DFT results

We ran PBEsol on BBaF<sub>2</sub>O<sub>3</sub>Sc (P-62c) and found that its m<sub>e</sub>* is 1.91 m0. When Cl<sub>2</sub>Mn (C2/m) (ε<sub>biax</sub> = -3% in the (001) plane, all other strains zero) is calculated with rev-vdW-DF2 (remark: doubtful), the m<sub>e</sub>* is 1.90 m0. When alpha-Ga2O3 (R-3c) (+2% uniaxial strain along [0001], other dimensions held) is calculated with AM05, the m<sub>e</sub>* is 0.22 m0. As measured, Ga2O3 (alpha (corundum, rhombohedral), R-3c) has an electron mass of 0.297 m_e (film, in the basal plane, infrared ellipsometry). When GeSi3O8 (Pmmm) (+2.4% biaxial strain in the (001) plane, other dimensions held) is calculated with vdW-DF-cx, the m<sub>e</sub>* is 0.35 m0. When CdHgMg<sub>2</sub>Te<sub>4</sub> (Cm) is calculated with mBJ, the m<sub>e</sub>* is 0.20 m0. When CdSSeZn (P3m1) (uniaxially strained by +3.6% along [0001]) is calculated with PBEsol, the m<sub>e</sub>* is 0.08 m0. We ran LDA (VWN) on O<sub>4</sub>ScTa (P-4m2) (remark: doubtful) and found that its m<sub>e</sub>* is 0.64 m0. We ran r2SCAN on cubic LaAlO3 (Pm-3m) (+1.12% shear strain between [001] and [110]) and found that its m<sub>e</sub>* is 0.55 m0. We ran PBE on GeHf<sub>4</sub>O<sub>16</sub>Si<sub>2</sub>Sn (P-4m2) (ε<sub>biax</sub> = +1.5% in the (001) plane, all other strains zero) and found that its m<sub>e</sub>* is 0.68 m0. When AlO<sub>3</sub>Y (Imma) (ε<sub>biax</sub> = +2% in the (001) plane, all other strains zero) is calculated with GLLB-SC, the m<sub>e</sub>* is 0.87 m0. We ran PBE on ClH<sub>2</sub>LiO (Cmcm) (ε<sub>biax</sub> = +1.5% in the (100) plane, all other strains zero) and found that its m<sub>e</sub>* is 0.48 m0. When α-O<sub>8</sub>P<sub>2</sub>Sr<sub>3</sub> (R-3m) (uniaxially strained by -1% along [11-20]) is calculated with r2SCAN, the m<sub>e</sub>* is 0.45 m0. When GeBi4Te7 (P-3m1) (+3% biaxial strain in the (0001) plane, other dimensions held) is calculated with LDA, the m<sub>e</sub>* is 0.12 m0. Measurements on GeBi4Te7 (P-3m1) find an electron mass of 0.27 m_e (conductivity mass, strongly degenerate n-type, reflectivity). When AlB<sub>2</sub>GaN<sub>4</sub> (Amm2) (uniaxially strained by +1% along [100]) is calculated with vdW-DF-cx (remark: doubtful), the m<sub>e</sub>* is 0.49 m0. We ran PBE on BaCd<sub>2</sub>P<sub>2</sub> (P-3m1) (ε<sub>biax</sub> = +1.6% in the (0001) plane, all other strains zero) (remark: doubtful) and found that its m<sub>e</sub>* is 0.14 m0. When O<sub>2</sub>PbSTi (Amm2) is calculated with PBE (remark: doubtful), the m<sub>e</sub>* is 0.80 m0. When SrPbTi2O6 (I-42m) (-1% biaxial strain in the (001) plane) is calculated with PBE (remark: doubtful: the result may have an error that comes from the set-up or the analysis), the m<sub>e</sub>* is 0.66 m0. We ran PBE on N<sub>5</sub>Nb<sub>3</sub> (Cmcm) (uniaxially strained by +2.4% along [100]) and found that its m<sub>e</sub>* is 0.39 m0. When AuCs (Pm-3m) (uniaxially strained by -0.75% along [111]) is calculated with optB88-vdW, the m<sub>e</sub>* is 0.22 m0. When CaO<sub>3</sub>Zr (Cm) is calculated with PBE, the m<sub>e</sub>* is 1.19 m0. We ran PBEsol on GeHf<sub>2</sub>N<sub>4</sub> (Pm) (remark: doubtful) and found that its m<sub>e</sub>* is 0.40 m0. When O<sub>3</sub>SiZn (R32) is calculated with PBEsol, the m<sub>e</sub>* is 0.32 m0. We ran PBE on In2PO5 (P-1) (-1.5% biaxial strain in the (001) plane, other dimensions held) and found that its m<sub>e</sub>* is 0.62 m0. We ran PBEsol on Hf2Si3C5 (P3m1) and found that its m<sub>e</sub>* is 0.73 m0. We ran r2SCAN on YLuAl2O6 (P-3m1) (-1% biaxial strain in the (10-10) plane) and found that its m<sub>e</sub>* is 0.40 m0. When CaMgGe (F-43m) is calculated with PBE, the m<sub>e</sub>* is 0.34 m0. We ran PBE on WTeMo2O12 (P4) (remark: doubtful) and found that its m<sub>e</sub>* is 0.23 m0. We ran LDA on rock-salt BrRb (Fm-3m) and found that its m<sub>e</sub>* is 0.36 m0. We ran r2SCAN on GeHf<sub>2</sub>O<sub>6</sub> (C222) (+2% isotropic strain within the (100) plane) and found that its m<sub>e</sub>* is 0.65 m0. We ran vdW-DF-cx on MoS<sub>2</sub>Se<sub>2</sub>W (Pm) (remark: doubtful) and found that its m<sub>e</sub>* is 0.56 m0. We ran PBE on CaCl<sub>6</sub>Pb<sub>2</sub> (I4/mmm) and found that its m<sub>e</sub>* is 0.77 m0. We ran mBJ on MgCdZn2O4 (Pm) and found that its m<sub>e</sub>* is 0.45 m0.